First-principles data

compound, space group, system, method, remark, result, lab value
BiS₂Sb₃Te₄, R3m, -, r2SCAN+D3(BJ)-ATM, -, calculated smallest direct gap 0.680 eV, -
alpha-silver aluminium oxide, -, pressure: 12 GPa, vdW-DF, -, calculated smallest direct gap 2.964 eV, -
AsISr₂, R-3m, uniaxially strained by +1.5% along [1-100], HSE06 hybrid DFT, -, "calculated smallest direct gap 2.329 eV; energy relative to the unstrained cell 1.246 meV/atom; uniaxial stress, positive in tension 0.736 GPa", -
Ba₄FIN₂, R-3m, -, r2SCAN-L, -, calculated smallest direct gap 1.115 eV, -
BaIO₆RbSr, R3, -, WC, -, calculated smallest direct gap 2.376 eV, -
Pb₃Ta₂O₈ (lead tantalum oxide), R-3m, -, DD-RSH-CAM+SOC, -, calculated smallest direct gap 4.822 eV, -
K₂HgSnSe₄ (potassium mercury tin selenide), I-42m, +3% equibiaxial strain in (001), DFT-LDA, -, calculated smallest direct gap 1.397 eV, -
aluminium antimonide, F-43m, shear strain of +2.25% between the [110] and [001] directions, evGW0@r2SCAN, -, calculated smallest direct gap 2.490 eV, "AlSb (F-43m): smallest direct gap = 2.22 eV (single crystal, 300 K, p-type, electroreflectance)"
MgHgZn₂Te₄ (magnesium mercury zinc telluride), P-4m2, using the CdHgZn₂Te₄ cell parameters, DFT (PBEsol), -, calculated smallest direct gap 0.734 eV, -
lithium metatitanate, Imm2, -, HSE06 hybrid DFT, -, calculated smallest direct gap 4.210 eV, -
CaAl2Si2-type BaCd2As2, P-3m1, at 0.5 GPa, r2SCANh, -, calculated smallest direct gap 1.177 eV, "BaCd2As2 (P-3m1) at ambient pressure: band gap = 0.73 eV (powder, photoluminescence)"
Bi2TiO5, Cmc21, -, AM05, -, calculated smallest direct gap 2.682 eV, -
Hf₂TiSe₆ (hafnium titanium selenide), P-3m1, -, rVV10, doubtful: the gap is so narrow that the bands may be crossed or inverted, calculated smallest direct gap 0.208 eV, -
Cd₅S₃Te₂, R3m, -, HISS+SOC, -, calculated smallest direct gap 0.664 eV, -
Ge₂Si, P3m1, -2.25% equibiaxial strain in (0001), DFT (PBEsol), -, calculated smallest direct gap 0.883 eV, -
In₂AlN₃ (indium aluminum nitride), I-4m2, -0.75% equibiaxial strain in (001), GLLB-SC, -, calculated smallest direct gap 1.318 eV, -
Mg5STe4, I-4m2, -, LAK, -, calculated smallest direct gap 2.961 eV, -
GaAlS2Se, Cm, -1.2% uniaxial strain along [010], DD-PBE0, -, calculated smallest direct gap 3.245 eV, -
Cs₂IN₃, P4/mbm, -, revM06, -, calculated smallest direct gap 6.650 eV, -
Pb3Sn2SeTe4, R-3m, -0.8% biaxial strain in the (11-20) plane, optB88-vdW, -, calculated smallest direct gap 0.392 eV, -
Cd2Hg3S3Se2, Imm2, -, SCAN+rVV10, doubtful: the gap is so narrow that the bands may be crossed or inverted, calculated smallest direct gap 0.019 eV, -
MgZnO₂ (magnesium zinc oxide), P-4m2, -, B3LYP, -, calculated smallest direct gap 4.097 eV, "MgZnO2 (alloy, P63mc): band gap = 4.5 eV (film)"
NaFeO₃ (sodium iron oxide), R-3, -, r2SCAN meta-GGA, -, calculated smallest direct gap 1.584 eV, -
Cd3ZnTe3S, Pmm2, -2% uniaxial strain along [001], DFT (PBEsol), -, calculated smallest direct gap 0.443 eV, -
intermetallic CsRbCa₂Bi₂, P4mm, -, HSE06 hybrid DFT, -, calculated smallest direct gap 1.599 eV, -
strontium orthoplumbate, I4/mmm, -, HSE06 hybrid DFT, -, calculated smallest direct gap 3.170 eV, "Sr2PbO4 (orthorhombic Pbam): band gap = 1.75 eV (powder, 300 K, UV-Vis diffuse reflectance)"
K₂CuIrH₆ (potassium copper iridium hydride), P-3m1, "+1% (0001) biaxial strain, out-of-plane dimension fixed", evGW0@PBEsol, -, calculated smallest direct gap 3.734 eV, -
high-temperature hexagonal barium aluminum oxide, -, uniaxially strained by -1.5% along [1-100], B3LYP+SOC, -, "calculated smallest direct gap 6.066 eV; energy relative to the unstrained cell 1.283 meV/atom; uniaxial stress, positive in tension -1.802 GPa", unstrained BaAl2O4 (P63): band gap = 5.8 eV (approximate)
S₂Se₄Zr₃, P-3m1, -, HSE06+D3(BJ), -, calculated smallest direct gap 1.353 eV, -
Al₃GaN₂P₂, Pm, "+4.5% uniaxial deformation along [001], cell otherwise fixed", GW (G₀W₀@HSE06), -, calculated smallest direct gap 1.954 eV, -
CaClI, C2/m, -, SCAN, -, calculated smallest direct gap 4.645 eV, -
S₂Se₂SnTi, Imm2, using the ZrSnS₂Se₂ cell parameters, r2SCAN meta-GGA, -, calculated smallest direct gap 0.275 eV, -